Computed values

| Formula | Symmetry | Case | Functional | Volume per atom [Å^3/atom] | measured |
|---|---|---|---|---|---|
| La2Ag4ZnIn3 | Amm2 | - | DFT (PBEsol) | 23 | - |
| VPd7 | I4/mmm | [110] axis strained uniaxially by +1% | MEAM (force field) | 15 | - |
| AgP3O6 | P2/m | - | DFT (r2SCAN) | 14 | - |
| AlNi | Cmmm | - | hybrid DFT (HSE06) | 14 | AlNi (Pm-3m): volume 11.96 Å³/atom (diffraction) |